1. CaAl$_2$Si$_2$ (space group P-3m1): HSE06 with spin-orbit coupling calculated electronic band gap 0.00 eV [measured: band gap = 0 eV (CaAl2Si2 type, a metal, no gap)]
2. monoclinic Ga2S3 (space group Cc): HSE06 calculated electronic band gap 2.93 eV [measured: band gap = 3.4 eV]
3. Cd$_4$ZnTe$_5$ (space group I-4): G0W0 with spin-orbit coupling calculated electronic band gap 1.63 eV [measured: Cd0.8Zn0.2Te (alloy, F-43m): optical gap = 1.57 eV (300 K, transmission cut-on energy, optical transmission)]
4. MgGeBr$_4$ (space group R-3m): HSE06+D3 calculated electronic band gap 3.15 eV
5. Lu$_{12}$Y$_{11}$AgO$_{24}$(O$_2$)$_{12}$ (space group Cm): HSEsol calculated electronic band gap 1.66 eV
6. Ca$_2$GaPbN (space group P2$_1$/m): r²SCANh calculated electronic band gap 0.00 eV
7. Ni$_2$CrTe$_3$ (space group P6$_3$/mmc): r²SCAN+rVV10 calculated electronic band gap 0.00 eV
8. Cu$_2$CdSiSe$_3$S (space group Cm): HSE06 calculated electronic band gap 1.71 eV
9. SrBi$_2$O(BO$_3$)$_2$ (space group P6$_3$/m): r²SCAN calculated electronic band gap 3.24 eV
10. PrTeI (space group Pmmn): HSE06 (remark: 4f levels left out) calculated electronic band gap 2.42 eV
11. ZrGeTe$_3$ (space group R-3): HSE06 calculated electronic band gap 0.32 eV
12. monticellite (CaMgSiO$_4$): DD-r²SCANH calculated electronic band gap 8.66 eV
13. GaAl3N4 (space group Pm): r²SCANh calculated electronic band gap 4.95 eV [measured: Al0.75Ga0.25N (alloy, wurtzite, P63mc): band gap = 5.25 eV (film, 300 K, deep-UV photoluminescence)]
14. Sn$_5$O$_6$ (space group P2$_1$/c): r²SCAN+rVV10 calculated electronic band gap 1.74 eV
15. SrCu$_2$O$_2$ (space group I4$_1$/amd): an optimally tuned hybrid with spin-orbit coupling calculated electronic band gap 3.66 eV [measured: band gap = 3.3 eV (298 K)]
16. Cd$_5$OS$_4$ (space group I-4): r²SCAN+D4 calculated electronic band gap 1.13 eV
17. Cu$_2$GeO$_3$ (space group Cc): HSE06 calculated electronic band gap 1.68 eV
18. Pd$_6$Ag$_3$Te (space group P2$_1$/m): HSE06 calculated electronic band gap 0.00 eV
19. Gd2HgO4 (space group P-3m1): HSE06 calculated electronic band gap 3.68 eV
20. RbVO$_3$ (space group Pbcm): G0W0 with spin-orbit coupling calculated electronic band gap 5.64 eV [measured: band gap = 3.1 eV (powder, 295 K, diffuse reflectance)]
21. α-Bi$_2$Se$_3$: HSE06 calculated electronic band gap 0.83 eV [measured: band gap = 0.27 eV (tetradymite, 298 K)]
22. CaSn4Te5 (space group R-3m): HSE06 calculated electronic band gap 0.58 eV
23. Pr$_2$(CN$_2$)$_3$ (space group C2/m): r²SCAN (remark: 4f levels left out) calculated electronic band gap 2.80 eV
24. BaAuO2 (space group C2/m): DD-r²SCANH with spin-orbit coupling calculated electronic band gap 3.15 eV